First-principles data

r²SCAN-L gives NbTiZnIn [P4mm] (on the lattice of HfTiZnIn) an electronic DOS in a window of about ±0.2 eV centered on the Fermi energy of 0.722 states/eV per atom and a mean Fermi velocity ⟨v_F⟩ of 2.839 10⁵ m/s.

r2SCAN predicts that the zirconium carbide Zr3C2 [R-3m, No. 166] has an e-ph resistivity at 300 K (I ∥ ab) of 18.26 uOhm cm, a ρ_ph(300 K) along c of 38.09 uOhm cm, a total EPC strength λ of 0.200 and an electron MFP at 300 K of 9.974 nm.

r2SCAN predicts that the cesium sodium iridium chloride Cs2NaIrCl6 [Fm-3m, No. 225] (+1.6% uniaxial strain along [110]) has a min. optical phonon freq. at Γ (imag. as negative) of 48.66 cm⁻¹, an average high-frequency dielectric constant of 3.059 and a n_avg (long-wavelength limit, mean over directions) of 1.749.

r2SCAN gives ordered Mg0.5Cd0.5Se [Cm, No. 8] a heat of formation of -1.11 eV atom⁻¹.

In experiments on YSF (P63/mmc), the volume is 19.75 Å³/atom (diffraction). r²SCAN+D3(BJ)-ATM+SOC predicts that alpha-YSF [P4/nmm] has a cell volume per atom of 16.1 A^3/atom.

AM05 predicts that ordered Mg0.4Cd0.6S [Cm, No. 8] (remark: doubtful: it includes the strain energy of another functional's geometry) has a heat of formation of -0.88 eV atom⁻¹.

HLE17 predicts that Ba4Mg2BiAsSb2 [Pm] has a calculated E_g^dir of 1.041 eV.

HSE06 predicts that Ga5Al3Sb4As4 [Amm2] (-3% uniaxial strain along [100]) has a calculated E_g^dir of 0.771 eV.

HSE06 gives Ge6SSeTe4 [P3m1] (-3% biaxial strain in the (0001) plane, other dimensions held) (remark: doubtful: the gap is so narrow that the bands may be crossed or inverted) a calculated E_g^dir of 0.792 eV.

RS-DDH gives the tin oxide Sn2O3 [P2_1/c, No. 14] (-1.5% biaxial strain in the (001) plane) a calculated E_g^dir of 2.550 eV.

r2SCAN gives the potassium calcium bismuth iodide KCaBiI6 [P312, No. 149] (-0.8% biaxial strain in the (0001) plane) (remark: without LO-TO splitting) a highest-frequency Γ mode without LO–TO splitting of 181 cm⁻¹.

r2SCAN gives the lanthanum silver silicide LaAg3Si2 [Cmmm, No. 65] an electronic DOS in a window of about ±0.2 eV centered on the Fermi energy of 0.353 states/eV per atom, an intraband plasma frequency ω_p (isotropic average) of 5.454 eV and a ρ_0λ averaged over transport directions of 13.57 10⁻¹⁶ Ω m².

HSE06 gives the sodium tantalum bismuth oxide Na2TaBiO6 [R3, No. 146] (-0.8% biaxial strain in the (0001) plane) a calculated E_g^dir of 3.148 eV.

PBEsol predicts that SrGeAs2O8 [C2/m] has a heat of formation of -1.77 eV atom⁻¹.

r2SCAN predicts that NiPdAg2O4 [P2/m] has a shortest Ag–neighbor distance in the first coordination shell of 2.099 Å and a first-shell Ag bond distance (max.) of 2.167 Å.

N12 gives HgMnSr2O2Se2 [Cm, No. 8] a cell volume per atom of 21.7 A^3/atom.

HSE12s predicts that intermetallic NiInSn [Ima2, No. 46] has a calculated energy band gap of 0.00 eV.

AM05+U predicts that Bi2MnTiBaO [Pmmm, No. 47] has a net spin moment of 0.79 Bohr magnetons per atom.

Experimentally, GdInO3 (P63cm) has a highest zone-centre phonon of 607 cm⁻¹ (powder, Raman scattering). r2SCAN predicts that the gadolinium indium oxide GdInO3 [R-3c, No. 167] (remark: without LO-TO splitting) has a highest-frequency Γ mode without LO–TO splitting of 651 cm⁻¹.

HSE06 predicts that Y2TeS [R3m] has an electronic DOS in a window of about ±0.2 eV centered on the Fermi energy of 0.140 states/eV per atom.

r²SCAN-L predicts that CuBS2 [I-42d] (+1.5% biaxial strain in the (100) plane) has a cell volume per atom of 14.4 A^3/atom.

PBEsol gives the tin zinc oxide Sn2ZnO3 [C2/m, No. 12] a bulk modulus K of 48 GPa.

PBEsol predicts that K2Ca2I5Br [Amm2] has a static dielectric constant κ of 7.3.

HSE06 gives Zn3Hg2Se4Te [R3m, No. 160] (-1% biaxial strain in the (0001) plane) a calculated E_g^dir of 0.617 eV, a strain energy of 1.679 meV per atom and a ⟨σ_∥⟩ (tension positive) of -1.008 GPa.